Simulation summary

BaYb4Si5 (Cmcm); r2SCAN+rVV10; average volume per atom: 23 Å^3/atom
monoclinic BaGeCl4 (P21, no. 4); HSE; theoretical smallest direct gap: 4.72 eV
GaSb:Be ([Be] = 10^18.85 cm⁻³, growth temperature 550 °C, anion share 0.5); HSE (33% exact exchange) defect energies in mass action (remark: in holes, at the solubility limit); log₁₀ of the upper limit on doping in cm⁻³: 19.61
four-coordinate vacancy next to La in HfO2 (Δμ(O) = −4.1 eV); HSE (remark: Fermi level 2 eV below the conduction edge); ΔEf: 3.48 eV
K2CaF4 (Fd-3m); r2SCAN+rVV10; density ρ: 2.38 g/cm^3; E_coh: 4.48 eV per atom
Si: the Si(001) surface with 2 C and 1 O added, structure bef5a0; our DFT code (PBEsol); E − E_start: -1.65 eV
cubic PtZn (Pm-3m, no. 221); GGA-PBE; density ρ: 14.83 g/cm^3; E_coh: 3.83 eV per atom; DOS(EF): 0.50 per eV per atom
cubic LiSc2Ru (Fm-3m, no. 225); r2SCAN+rVV10; density ρ: 4.79 g/cm^3; ΔE vs. competing phases: 41 meV per atom; E_coh: 4.51 eV per atom; DOS(EF): 0.70 per eV per atom
GaSb:Mg ([Mg] = 10^18.95 cm⁻³, growth temperature 600 °C, anion share 0.5); our DFT code (r2SCAN); log10 of the hole concentration in cm⁻³: 19.00; dopant supersaturation: -0.277 eV
SrPt2 (P6/mmm); GGA-PBE; theoretical energy band gap: 0.0 eV [experiment: SrPt2 (C15, Fd-3m): band gap 0 eV (a metal, no gap)]
orthorhombic CsLuCdTe3 (Cmcm, no. 63); r2SCAN+rVV10; ΔEf: -1.2 eV per atom
Heusler Cu2ZrAl; r²SCAN; density ρ: 6.82 g/cm^3; ΔE vs. competing phases: 7 meV per atom; E_coh: 4.66 eV per atom; DOS(EF): 0.30 per eV per atom
Rh3AsTe3 (Cm), (101) surface; RPBE; OH adsorption energy using the revised PBE functional of Hammer, Hansen and Nørskov: 0.15 eV
cubic LiMgPdSn (F-43m, no. 216); r2SCAN+rVV10; average volume per atom: 17 Å^3/atom [experiment: volume 16.54 Å³/atom (diffraction)]
Ba2BiSbO6 (R-3); r²SCAN; density ρ: 7.41 g/cm^3; ΔE vs. competing phases: -42 meV per atom; E_coh: 4.83 eV per atom
BP, doped with 10^19 cm⁻³ Be, grown at 1100 °C with anion share 0.5 and 10^−1 bar of hydrogen, annealed at 600 °C; VASP (PBEsol with hybrid band edges); log10 of the hole concentration in cm⁻³: 18.76; acceptor level EA: 0.0792 eV; dopant supersaturation: 0.0536 eV
ZrIrPt (Pnma); r²SCAN; average volume per atom: 17 Å^3/atom
hexagonal MoB2P4 (P63mc, no. 186), (0001) surface; r²SCAN (remark: may be polar); surface formation energy: 1.9 J/m^2
trigonal NaGe2AsCl14 (P-31c, no. 163); vdW-DF-cx; total magnetic moment per atom: 0.0 Bohr magnetons per atom
MgCdSe2-on-In2PAs stack (In2PAs strain +0.8%, cation-first sequence); HSE06 with PBE spin-orbit shift and PBE potential alignment (remark: positive if it keeps its carrier in the second material); valence band offset: 1.48 eV; offset between the conduction band minima: 0.140 eV
tetragonal SrCaHfO4 (P4122, no. 91); r²SCAN; ΔEf: -3.5 eV per atom
trigonal Li2CaO2 (P-3m1, no. 164), gap: G0W0, wavelength: 193, thickness: 500; an independent-particle absorption spectrum (r2SCAN, shifted to G0W0's gap); theoretical energy of the absorption threshold above the fundamental gap: 0.01 eV; refractive index at 193 nm: 1.93; Δn at 193 nm: 0.011
tetragonal LaFeCoSi2 (I-4m2, no. 119), (001) surface; learned potential, on a structure that it relaxed and DFT didn't; H adsorption energy from a machine-learned potential (structure relaxed with the same potential): -0.28 eV; N adsorption energy from a machine-learned potential (structure relaxed with the same potential): -0.23 eV; ΔE_ads(H*) − ΔE_ads(N*) (MLFF energies, MLFF-optimised structures): -0.05 eV
CsBaI3 (Cmcm); HSE; theoretical smallest direct gap: 4.81 eV